| crystal | space group | case | functional | remark | highest optical phonon frequency at Γ [cm⁻¹] | experiment |
|---|---|---|---|---|---|---|
| MnCo₂ | P3̄m1 | - | MEAM (force field) | without LO-TO splitting | 237 | - |
| Pd₅AlI₂ | - | ultrathin sheet | DFT-PBEsol | without LO-TO splitting | 264 | - |
| TaRu₃O₈ | Cmmm | - | GFN1-xTB (tight binding) | doubtful: it relaxed to a cell whose proportions differ from the given one's by over 8%; without LO-TO splitting | 617 | - |
| Fe3CoPt3Ni5 | Pmm2 | - | PET-OMat-S (machine-learned potential) | without LO-TO splitting | 250 | - |
| Mg₃CdZn₂O₆ | P3m1 | - | DFT-PBE | without LO-TO splitting | 617 | - |
| ordered HgTe₀.₅Se₀.₂₅S₀.₂₅ | Cm | - | PET-OMAD-S (machine-learned potential) | without LO-TO splitting | 305 | - |
| In₃GaN₃As | P3m1 | - | DFT-r2SCAN | without LO-TO splitting | 553 | - |
| SbB₅N₆ | Amm2 | - | GFN1-xTB (tight binding) | without LO-TO splitting | 1544 | - |
| ordered PbZnSeTe₀.₅S₀.₅ | P3m1 | - | PET-MAD-S 1.6 (machine-learned potential) | without LO-TO splitting | 275 | - |
| wurtzite BP | - | -0.5% biaxial strain in the (0001) plane | GFN1-xTB (tight binding) | without LO-TO splitting | 798 | unstrained BP (zinc blende, F-43m): highest zone-centre phonon = 794 cm⁻¹ (300 K, Raman scattering) |
| Al₅InN₆ | P31m | - | r2SCAN+D3(BJ)-ATM | without LO-TO splitting | 782 | - |
| SrPbHf₂O₆ | I4̄2m | - | SevenNet-l3i5 (machine-learned potential) | without LO-TO splitting | 776 | - |
| SnTiS₂Se₂ | P3m1 | - | rVV10 | without LO-TO splitting | 319 | - |
| hexagonal CdSe | - | +3% uniaxial strain along [11-20], other dimensions held | Stillinger-Weber (force field) | without LO-TO splitting | 254 | - |
| ordered In₀.₅Ga₀.₅S | - | ultrathin sheet | MACE-MPA-0+D3(BJ) (machine-learned potential) | without LO-TO splitting | 310 | - |
| Ba₃Nb₂SnO₉ | P4/mmm | - | MACE-MPA-0 (machine-learned potential) | without LO-TO splitting | 523 | - |
| ordered Ta₀.₅Nb₀.₅P | P6̄m2 | at 16 GPa | r2SCAN+rVV10 | without LO-TO splitting | 444 | - |
| ordered Mg₀.₆Zn₀.₄O | R3̄m | - | DFT-PBEsol | without LO-TO splitting | 643 | - |
| ordered InP₀.₅Sb₀.₅ | P3m1 | - | MACE-MPA-0 (machine-learned potential) | without LO-TO splitting | 283 | - |
| ordered Mg₀.₂₅Zn₀.₇₅S₀.₅Se₀.₅ | P3m1 | -2.25% uniaxial strain along [0001], other dimensions held | DFT-PBE | without LO-TO splitting | 379 | - |
| ZnSnO2 | P21/m | - | rev-vdW-DF2 | without LO-TO splitting | 565 | - |
| half-Heusler LuNiSb | F4̄3m | +2.4% biaxial strain in the (111) plane | DFT-PBEsol | without LO-TO splitting | 201 | - |
| RhIrAl₂ | P4/mmm | on the lattice of RhCoAl2 | DFT-PBE | without LO-TO splitting | 464 | - |
| Mo₃S₄Se₂ | - | ultrathin sheet, -1% biaxial strain in its plane | DFT (LDA) | without LO-TO splitting | 462 | - |